Calculated properties

Ag16ScGa15Te8S24 in P1
functional: r2SCANh
calculated band gap with spin-orbit coupling: 2.00 eV
density: 5.05 g/cm³
energy above competing phases: 41 meV/atom

Ag₃Sb in Pmmn
functional: r2SCAN meta-GGA
shear modulus: 19 GPa
Young's modulus: 54 GPa

Mn₉Co₈CdAl₁₈ in C2/m
functional: r2SCAN meta-GGA
energy of formation: -0.3 eV per atom

MgZnTe₂ in P4̄m2, Pb_Te
functional: the study of a defect (r2SCAN+rVV10, against HSE06's band edges)
defect's formation energy in mid-gap, under the growth that favours it: 2.35 eV

Mn6CuGeN2 in P4/mmm
functional: r2SCAN meta-GGA
volume: 13 Å³ per atom

O1-NiO2 in P-3m1, Fe on Ni's site
functional: the study of a defect (r2SCAN+rVV10, against HSE06's band edges)
defect's formation energy in mid-gap, under the growth that favours it: 0.55 eV

Cd₅Se₄S in I4̄
functional: derived from HSE06, and from the study of doping limits (r2SCAN, against HSE06's band edges)
span between the two doping limits: 2.67 eV

X2-Y2SiO5 in C2/c, start: r²SCAN
functional: GW (G0W0@r2SCAN)
calculated band gap: 7.3 eV
experimental value: optical gap 6.69 eV (8 K)

Ba₂ZnGe₂OS₆ in P4̄2₁m
functional: an optimally tuned hybrid with spin-orbit coupling
calculated band gap: 4.2 eV

SmAgSi in P6̄2m, (112̄1) surface
functional: r2SCAN meta-GGA
adsorption energy of whole N2 in r2SCAN: -0.38 eV

MnFe5Al6 in Cmmm, (010) surface
functional: r2SCAN meta-GGA
surface energy: 1.9 J/m²

Tm2NpO6 in P42/mnm
functional: r2SCAN meta-GGA
remark: 4f moments left out; the magnetic order is undecided
largest atomic moment: 1.03 μB
magnetisation: 0.00 T
lead of parallel spins over the best other order: 0.0 meV per magnetic atom

α-lithium aluminate
functional: r2SCAN+rVV10
electrons' distance to the next band at their edge: 1.85 eV
holes' least distance to the next band, among the states near their edge: 0.06 eV
hole mass in the lightest direction: 0.89 mₑ
hole mass in the heaviest direction: 4.11 mₑ
distance from the holes' edge to the other spin's: 0.00 eV
holes' distance to the next band at their edge: 0.38 eV

Ta₈Sn in I4/mmm, (001) surface
functional: r2SCAN meta-GGA
remark: on (001), with the saddle 0.81 eV below the gas
barrier to splitting gaseous H2O in r2SCAN: 0.00 eV

PdGa₇Rh₈F₄₈ in P1̄
functional: r2SCAN0
density: 5.22 g/cm³
energy above competing phases: 17 meV/atom

Sr₅In₂Bi₆ in Pbam, face: (0 1 0)
functional: a learned potential, on slabs that it relaxed and DFT didn't
mean surface energy of the equilibrium shape, from slabs that a learned potential relaxed and DFT didn't: 0.56 J/m²
share of the equilibrium shape on its main form of face, from slabs that a learned potential relaxed and DFT didn't: 35 %
flatness of the equilibrium shape, from slabs that a learned potential relaxed and DFT didn't: 1.32
elongation of the equilibrium shape, from slabs that a learned potential relaxed and DFT didn't: 1.15
sphericity of the equilibrium shape, from slabs that a learned potential relaxed and DFT didn't: 0.93
share of the equilibrium shape on {010}, from slabs that a learned potential relaxed and DFT didn't: 2 %